* orthorhombic Sr2CuF6 in Cmce, #64, neutral Sr vacancy, 36-atom simulation cell: MS0 maximum local spin moment 0.482 μ_B
* Sr2MnO3Cl in P4/nmm, (100) surface, 5.8 Å film: HSE06 maximum local spin moment 3.463 μ_B
* CoCNO2H5Cl2 in C2/c: PBEsol+SOC maximum local spin moment 2.519 μ_B, max. abs. orbital moment on a single atom 0.358 μ_B
* trigonal TiPt2Se3Te3 in P3m1, #156, I atom occupying a Te lattice site (site 1 of 3), 1 of 12 replaced: BEEF-vdW (remark: doubtful) maximum local spin moment 0.392 μ_B
* monoclinic Ti2MnTe6 in C2/m, #12, 2D sheet, 1-layer-thick film: HISS maximum local spin moment 4.132 μ_B
* InGaO3 II, Re atom occupying a Ga lattice site, 1 of 6 replaced: r2SCAN maximum local spin moment 3.018 μ_B
* rhombohedral Rb3WO3F3 in R3, #146, N atom occupying an O lattice site, 1 of 9 replaced: r2SCAN+rVV10 (remark: doubtful: differences from other cells or methods may come from unequal k-meshes, smearings or other settings) maximum local spin moment 0.611 μ_B
* Mn5Si3-type Y5Si3, Ti atom occupying a Si lattice site, 1 of 12 replaced: r2SCAN (remark: doubtful) maximum local spin moment 2.033 μ_B
* cubic LuF3 in Pm-3m, #221, neutral F vacancy, 32-atom simulation cell: PBEsol (remark: doubtful: the result may have an error that comes from the set-up or the analysis) maximum local spin moment 0.044 μ_B
* EuHg3, (0001)-oriented film, roughly 8 Å in thickness, outermost Eu sites occupied by Y: HSE06 maximum local spin moment 7.096 μ_B
* rock salt CrN in Fm-3m, #225: PBEsol (remark: not the ground state; doubtful: the k-mesh, or the interpolation on it, may be too coarse) maximum local spin moment 1.781 μ_B [lab value: ordered moment = 2.4 μB (for Cr, in the orthorhombic phase below the Néel point, by neutron diffraction)]
* tetragonal Ca2CuFeO3S in P4/nmm, #129, (100) facet, 3.7 Å thick film: HISS maximum local spin moment 3.933 μ_B
* orthorhombic Ti2VO6 in Pnnm, #58, (010) facet, 9.9 Å thick film: r2SCAN maximum local spin moment 0.766 μ_B
* VTe4, 2D sheet: r2SCAN (remark: doubtful: the moment doesn't fit the electron count, so bands are partly filled on this k-mesh) maximum local spin moment 1.864 μ_B
* orthorhombic Hf2WIrO8 in Cmmm, #65: BLYP (remark: doubtful) maximum local spin moment 0.148 μ_B
* K2MnI5 in I4mm, (100) surface, 8.3 Å film: TM maximum local spin moment 3.867 μ_B
* orthorhombic Cs4AgI3 in Cmmm, #65, Te atom occupying an I lattice site (site 2 of 2), 1 of 12 replaced: r2SCAN (remark: doubtful) maximum local spin moment 0.549 μ_B
* orthorhombic CaCrO3 in Pnma, #62, (001) facet, 10.5 Å thick film: HSE06 (remark: not the ground state) maximum local spin moment 1.839 μ_B
* hexagonal CeNiAs in P-6m2, #187: PBEsol+SOC maximum local spin moment 0.439 μ_B, max. abs. orbital moment on a single atom 0.248 μ_B
* tetragonal MgSc2Co in P4/mmm, #123, (110) facet, 6.6 Å thick film: WC maximum local spin moment 0.000 μ_B
* orthorhombic BaCaMnTe3 in Cmcm, #63: r2SCAN+rVV10 (remark: not the ground state) maximum local spin moment 4.446 μ_B
* hexagonal perovskite RbCoCl3, (11-20) facet, 6.9 Å thick film: HSE06 maximum local spin moment 2.709 μ_B
* L12 Pu3Ga, (111) facet, 5.1 Å thick film: LDA (remark: not the ground state; doubtful: differences from other cells or methods may come from unequal k-meshes, smearings or other settings) maximum local spin moment 4.977 μ_B
* monoclinic MoOCl3 in P21/c, #14: r2SCAN+rVV10 maximum local spin moment 0.452 μ_B
* monoclinic MnSnS4 in P2/m, #10, 2D sheet, 1-layer-thick film: rVV10 maximum local spin moment 2.883 μ_B
* rhombohedral Ba3UAgS6 in R-3c, #167: PBEsol maximum local spin moment 1.032 μ_B
* monoclinic ordered CrGaSe0.5S2.5 in Cm, #8: HSE06 maximum local spin moment 3.089 μ_B
* monoclinic TiCl3 in C2/c, #15: LDA maximum local spin moment 1.020 μ_B
* cubic TmHg in Pm-3m, #221, (110) facet, 5.2 Å thick film: r2SCAN maximum local spin moment 1.421 μ_B
* hexagonal CsNiI3 in P63/mmc, #194, (10-10) facet, 6.8 Å thick film: r2SCAN (remark: not the ground state) maximum local spin moment 1.446 μ_B
* YH6Cu3O6Cl3 in P-3m1: optPBE-vdW (remark: not the ground state) maximum local spin moment 0.631 μ_B
* monoclinic Ag2Cu2TeO6 in C2/m, #12, (010) facet, 8.8 Å thick film: HSEsol (remark: not the ground state) maximum local spin moment 0.719 μ_B